CuLiSe2 (001) surface (space group No. 14) by r²SCAN+rVV10 -> ionisation potential from a semi-local functional 4.45 eV, EA (semi-local DFT) 3.83 eV
K3O6Te2Tl (10-10) surface (space group No. 147) by r²SCAN+rVV10 -> ionisation potential from a semi-local functional 4.16 eV, EA (semi-local DFT) 1.15 eV
zinc-blende AsGa (110) surface by DFT-r2SCAN -> ionisation potential from a semi-local functional 5.12 eV, EA (semi-local DFT) 4.17 eV; vs measured: ionisation energy = 5.47 eV ((110) face), electron affinity = 4.07 eV (single crystal, (110) face, photoelectric threshold minus gap)
Ag3Cl6Sc (0001) surface (space group No. 148), atoms: as cut by r²SCAN+rVV10 -> ionisation potential from a semi-local functional 4.99 eV, EA (semi-local DFT) 1.93 eV
AlCs2NaP2 (101) surface (space group No. 72) by r²SCAN+rVV10 -> ionisation potential from a semi-local functional 3.11 eV, EA (semi-local DFT) 1.35 eV
GeTe4Zn2 (100) surface (space group No. 82) by r²SCAN+rVV10 -> ionisation potential from a semi-local functional 4.73 eV, EA (semi-local DFT) 4.26 eV
Ga2GeMgN4 (110) surface (space group No. 31) by r²SCAN+rVV10 (remark: about 0.6 eV more on a face of like energy) -> ionisation potential from a semi-local functional 5.52 eV, EA (semi-local DFT) 2.73 eV
F3Ir (01-12) surface (space group No. 167), atoms: as cut by r²SCAN+rVV10 -> ionisation potential from a semi-local functional 8.00 eV, EA (semi-local DFT) 6.27 eV